* HfSe8TiZr2 (space group P-4m2): SevenNet-0 (machine-learned potential) elastic stiffness constant C44 10.16 GPa, VRH Poisson's ratio 0.414, isotropic aggregate VP 4.429 km/s, transverse wave speed cT in a polycrystalline solid 1.698 km/s, Debye temperature from elastic wave velocities 200.9 K
* AlAsBSb (space group R3m): SevenNet-l3i5 (machine-learned potential) elastic stiffness constant C44 27.44 GPa
* CdSc (space group Pm-3m), constrained to the ScAg lattice: optB88-vdW elastic stiffness constant C44 74.13 GPa, VRH Poisson's ratio 0.329
* Cd3HgS3Se (space group P3m1): Stillinger-Weber (force field) elastic stiffness constant C44 31.04 GPa, VRH Poisson's ratio 0.258, isotropic aggregate VP 4.260 km/s, transverse wave speed cT in a polycrystalline solid 2.434 km/s, Debye temperature from elastic wave velocities 273.1 K
* In5AlP6 (space group P-4m2): GFN1-xTB (tight binding) elastic stiffness constant C44 34.76 GPa, VRH Poisson's ratio 0.328, empirically estimated Vickers hardness 4.056 GPa, isotropic aggregate VP 4.966 km/s, transverse wave speed cT in a polycrystalline solid 2.513 km/s, Debye temperature from elastic wave velocities 284.6 K
* Ag3Bi2SbSe6 (space group P-3m1): SevenNet-l3i5 (machine-learned potential) elastic stiffness constant C44 15.59 GPa, VRH Poisson's ratio 0.375, isotropic aggregate VP 3.208 km/s, transverse wave speed cT in a polycrystalline solid 1.435 km/s, Debye temperature from elastic wave velocities 164.9 K
* As2BGa (space group P-4m2), constrained to the GaBP2 lattice: PET-OMAD-S (machine-learned potential) elastic stiffness constant C44 62.12 GPa, VRH Poisson's ratio 0.357, isotropic aggregate VP 6.224 km/s, transverse wave speed cT in a polycrystalline solid 2.932 km/s, Debye temperature from elastic wave velocities 394.8 K
* MnO2Yb (space group R-3m): PET-OMat-S (machine-learned potential) (remark: not the ground state) elastic stiffness constant C44 33.81 GPa, VRH Poisson's ratio 0.315, isotropic aggregate VP 4.434 km/s, transverse wave speed cT in a polycrystalline solid 2.303 km/s, Debye temperature from elastic wave velocities 331.5 K
* titanium (space group Fm-3m): GGA-PBE elastic stiffness constant C44 58.99 GPa, VRH Poisson's ratio 0.343, isotropic aggregate VP 5.859 km/s, transverse wave speed cT in a polycrystalline solid 2.863 km/s, Debye temperature from elastic wave velocities 370.4 K [experiment: Ti (P63/mmc): transverse speed of sound = 3.1 km/s; Ti (hcp, P63/mmc): Poisson's ratio = 0.321; Ti (phase not stated): longitudinal speed of sound = 6070 m/s (polycrystal, 293 K, isotropic, unbounded solid); Ti (α, P63/mmc): Debye temperature = 420 K (calorimetric)]
* Au3Zn (space group Pm-3m): GGA-PBEsol elastic stiffness constant C44 31.04 GPa, VRH Poisson's ratio 0.434, isotropic aggregate VP 3.354 km/s, transverse wave speed cT in a polycrystalline solid 1.147 km/s, Debye temperature from elastic wave velocities 153.3 K
* AlAsBN (space group R3m): PET-OMat-S (machine-learned potential) elastic stiffness constant C44 67.62 GPa
* ordered Mg2Si0.5Ge0.5 (space group P4/mmm): GGA-PBE elastic stiffness constant C44 43.25 GPa, VRH Poisson's ratio 0.174, isotropic aggregate VP 6.716 km/s, transverse wave speed cT in a polycrystalline solid 4.220 km/s, Debye temperature from elastic wave velocities 492.9 K
* CoNiPdPtSi8 (space group R3m): PET-OMat-S (machine-learned potential) elastic stiffness constant C44 30.69 GPa
* Hg2SeTe3Zn2 (space group R3m): PET-OMAD-S (machine-learned potential) elastic stiffness constant C44 14.17 GPa, VRH Poisson's ratio 0.342, isotropic aggregate VP 3.130 km/s, transverse wave speed cT in a polycrystalline solid 1.535 km/s, Debye temperature from elastic wave velocities 165.5 K
* magnesium tin nitride (space group P3m1): PET-OMat-S+D3(BJ) (machine-learned potential) elastic stiffness constant C44 49.90 GPa
* rutile tin(IV) oxide: SevenNet-0 (machine-learned potential) elastic stiffness constant C44 74.28 GPa, VRH Poisson's ratio 0.300 [experiment: C44 = 103.1 GPa (single crystal, 300 K), Poisson's ratio = 0.29 (298 K)]